Within mTASK, cubic PtMgTe (F-43m, cubic) is found to have a density of states N(E) averaged over approximately EF ± 0.4 eV of 0.111 states/eV per atom. Within optB88-vdW, the tetragonal GaNiZr4 (1 0 0) surface (I422, tetragonal) (10.0 Å film) (remark: doubtful: it includes the strain energy of another functional's geometry) is found to have a specific surface energy of 2.06 J/m². Within DFT-LDA, Si substituting for N (next to 1 Al and 3 Ga) in Ga3AlN4 (Pmm2) (1 in 16) is found to have a total spin moment ms of the cell of 0.987 Bohr magnetons and a max. atomic spin moment ms of 0.189 Bohr magnetons. Within r2SCAN+rVV10, a two-dimensional (2D) nanosheet of orthorhombic SnTe (Pnma, orthorhombic) (3 layers) is found to have an ionization potential (IP) of 4.31 eV. Within r2SCAN meta-GGA, the rhombohedral ZnNi2Co (11-20) surface (R-3m, rhombohedral) (6.3 Å film) is found to have a density of states N(E) averaged over approximately EF ± 0.2 eV of 0.748 states/eV per atom, a spin polarization P close to the Fermi level of -60.18 % and a max. atomic spin moment ms of 2.112 Bohr magnetons. The neutral Se vacancy (site 1 of 2) in monoclinic Sn3TiS4Se4 (C2, monoclinic) (24-atom cell, from the pure elements) was studied in HSE06 hybrid DFT (remark: doubtful: it includes the strain energy of another functional's geometry), where its energy of formation equals 1.11 eV. Within DFT (PBEsol), a Hf dopant on a Sc site in tetragonal ScY4As5 (I4/m, tetragonal) (1 in 4) is found to have a density of states N(E) averaged over approximately EF ± 0.4 eV of 0.142 states/eV per atom. Within HSE06 hybrid DFT, the (001) surface of TiCoNi2Si2 (P21/m) (13.9 Å film) is found to have a workfunction of 4.52 eV. monoclinic Ga3SiCPN2 (Pm, monoclinic) was studied in r2SCAN meta-GGA, where its E_form equals -0.33 eV atom⁻¹. Within mBEEF, a neutral N vacancy (site 6 of 7) in Ga3Al5N7As (Cm) (32-atom cell, from the pure elements) (remark: doubtful: it includes the strain energy of another functional's geometry) is found to have an energy of formation of 4.73 eV. A Ni dopant on a Cd site in rock-salt CdO (1 in 16) was studied in r2SCAN+rVV10, where its spin polarization P close to the Fermi level equals -3.87 %, its total spin moment ms of the cell equals 2.003 Bohr magnetons and its max. atomic spin moment ms equals 1.676 Bohr magnetons. Within MS-PBEl, a neutral Mg vacancy in Mg2ScPd3 (P4/mmm) (48-atom cell, from the pure elements) (remark: doubtful: it includes the strain energy of another functional's geometry) is found to have an energy of formation of 2.38 eV. monoclinic ordered Si0.25Ge0.75C (Cm, monoclinic) was studied in DFT (PBEsol), where its E_form equals 0.21 eV atom⁻¹. Experimentally, undoped SnCaO3 (R-3) has a band gap of 4.4 eV (powder, optical absorption). Within HSEsol, a Pt dopant on a Sn site in ilmenite-type SnCaO3 (1 in 8) is found to have a calculated largest gap near EF of 4.160 eV and a calculated occupied-unoccupied gap of 4.160 eV. Within r2SCAN meta-GGA, the orthorhombic SrO2 (0 1 0) surface (Immm, orthorhombic) (10.9 Å film) is found to have an electron affinity of 2.03 eV. CsIBr (Cm) was studied in HSE06 hybrid DFT, where its θD from the mean sound velocity equals 59.08 K.